First-principles data

formula & space group & theory & result & observed \\
\hline
Ba3NbP3O & Pnma & r²SCAN+rVV10 & Ba-projected mean phonon frequency 88 cm^-1; Nb-projected mean phonon frequency 222 cm^-1; P-projected mean phonon frequency 223 cm^-1; O-projected mean phonon frequency 400 cm^-1 & - \\
YGaTeO$_{6}$ & P-31c, No. 163 & DFT (r2SCAN) & Y-projected mean phonon frequency 171 cm^-1; Ga-projected mean phonon frequency 240 cm^-1; Te-projected mean phonon frequency 265 cm^-1; O-projected mean phonon frequency 470 cm^-1 & - \\
lithium iron arsenide & P4/nmm, No. 129 & DFT (r2SCAN) & average phonon wavenumber 209 cm^-1; Debye characteristic temperature from the first moment of the phonon spectrum 400 K; widest gap in the phonon density of states 16 cm^-1; vibrational zero-point energy 38.8 meV/atom; constant-volume specific heat capacity at 298 K 0.495 kJ/(kg K) & Debye temperature 310 K (single crystal, calorimetric, T^3 term of normal-state heat capacity in 9 T) \\
cubic calcium difluoride & - & DFT (r2SCAN) & Ca-projected mean phonon frequency 230 cm^-1; F-projected mean phonon frequency 273 cm^-1 & - \\
zinc orthoarsenate & P2$_{1}$/c, No. 14 & DFT (r2SCAN) & Zn-projected mean phonon frequency 174 cm^-1; As-projected mean phonon frequency 330 cm^-1; O-projected mean phonon frequency 462 cm^-1 & - \\
zinc carbodiimide & I-42d, No. 122 & DFT (r2SCAN) & Zn-projected mean phonon frequency 176 cm^-1; C-projected mean phonon frequency 868 cm^-1; N-projected mean phonon frequency 609 cm^-1 & - \\
Ca$_{6}$ZrO$_{8}$ & Fm-3m, No. 225 & DFT (r2SCAN) & Ca-projected mean phonon frequency 233 cm^-1; Zr-projected mean phonon frequency 236 cm^-1; O-projected mean phonon frequency 377 cm^-1 & - \\
Ba2Cu2P2Te2O13 & C2/c & DFT (r2SCAN) & Ba-projected mean phonon frequency 92 cm^-1; Cu-projected mean phonon frequency 210 cm^-1; P-projected mean phonon frequency 625 cm^-1; Te-projected mean phonon frequency 178 cm^-1; O-projected mean phonon frequency 461 cm^-1 & - \\
spinel zinc aluminum selenide & - & DFT (r2SCAN) & Zn-projected mean phonon frequency 142 cm^-1; Al-projected mean phonon frequency 262 cm^-1; Se-projected mean phonon frequency 160 cm^-1 & - \\
AgInCr$_{4}$S$_{8}$ thiospinel & - & DFT (r2SCAN) & Ag-projected mean phonon frequency 92 cm^-1; In-projected mean phonon frequency 130 cm^-1; Cr-projected mean phonon frequency 234 cm^-1; S-projected mean phonon frequency 272 cm^-1 & - \\
Ba$_{2}$CrO$_{4}$ & P2$_{1}$/c, No. 14 & r²SCAN+U & Ba-projected mean phonon frequency 97 cm^-1; Cr-projected mean phonon frequency 345 cm^-1; O-projected mean phonon frequency 353 cm^-1 & - \\
Ag$_{2}$CuSbSe$_{4}$ & I-42m, No. 121 & r²SCAN+rVV10 & Ag-projected mean phonon frequency 76 cm^-1; Cu-projected mean phonon frequency 121 cm^-1; Sb-projected mean phonon frequency 135 cm^-1; Se-projected mean phonon frequency 138 cm^-1 & - \\